First-principles data

LAK gives CaLuS$_2$ (space group #123) a mean atomic volume of 21 Å3/atom.
MACE-MPA-0 (machine-learned potential) predicts that Ca$_3$ZnO (space group #221) has a mean atomic volume of 23 Å3/atom.
GGA-PBEsol predicts that K$_4$SSe (space group #123) has a mean atomic volume of 35 Å3/atom.
PET-MAD-S 1.6 (machine-learned potential) predicts that TiRh$_5$ (space group #65) (+2% strain applied along the [001] axis) has a mean atomic volume of 14 Å3/atom.
vdW-DF3-opt2 gives Sr$_3$NF$_3$ (space group #221) a mean atomic volume of 19 Å3/atom.
PBEsol+D3(BJ) gives BeZn$_2$STe$_2$ (space group #186) (+3% (11$\bar{2}$0) biaxial strain) a mean atomic volume of 23 Å3/atom.
HSE gives Heusler MnPd$_2$In (-1.5% (001) biaxial strain) a mean atomic volume of 16 Å3/atom.
GGA-PBEsol predicts that Ni$_5$Sb (space group #65) has a mean atomic volume of 12 Å3/atom.
BEEF-vdW predicts that RbY2InS4 (space group P-6m2) has a mean atomic volume of 27 Å3/atom.
BEEF-vdW gives W$_5$Ag (space group #65) (+2% (001) biaxial strain) a mean atomic volume of 17 Å3/atom.
HSE gives BaHSI (space group #186) a mean atomic volume of 34 Å3/atom.
HSE gives Ag$_2$CuSbSe$_4$ (space group #82) a mean atomic volume of 26 Å3/atom.
WC predicts that Hf$_4$ZnGaC$_2$ (space group #187) has a mean atomic volume of 16 Å3/atom.
WC gives Cd$_2$Mg$_3$ZnS$_2$Se$_4$ (space group #1) a mean atomic volume of 25 Å3/atom.
MACE-MPA-0 (machine-learned potential) gives AgAlSiO4 (space group I-4) a mean atomic volume of 14 Å3/atom.
r2SCAN+rVV10+SOC predicts that TaNbP$_2$ (space group #25) (+0.75% (010) biaxial strain) has a mean atomic volume of 16 Å3/atom.
r²SCAN gives HfNi$_6$Sn (space group #187) a mean atomic volume of 13 Å3/atom.
r2SCAN+D3(BJ) predicts that AgZrSe2 (space group P-3m1) has a mean atomic volume of 21 Å3/atom.
BEEF-vdW gives Ga$_3$GeCN$_3$ (space group #6) a mean atomic volume of 12 Å3/atom.
GGA-PBEsol gives CaSnF$_6$ (space group #149) a mean atomic volume of 15 Å3/atom.
MACE-MPA-0 (machine-learned potential) gives La$_2$AgSi (space group #47) (remark: doubtful: it relaxed to a cell whose proportions differ from the given one's by over 8%) a mean atomic volume of 27 Å3/atom.
r2SCAN+rVV10 gives TaMoCo$_4$ (space group #216) (remark: doubtful: a missing or small moment may come from starting with too little spin, or none) a mean atomic volume of 12 Å3/atom.
GGA-PBEsol predicts that LiNb$_3$O$_8$ (space group #15) has a mean atomic volume of 11 Å3/atom. When LiNb3O8 (P21/c) is measured, the volume is 11.40 Å³/atom (diffraction).
r²SCAN gives LiThNS (space group R-3m) a mean atomic volume of 18 Å3/atom.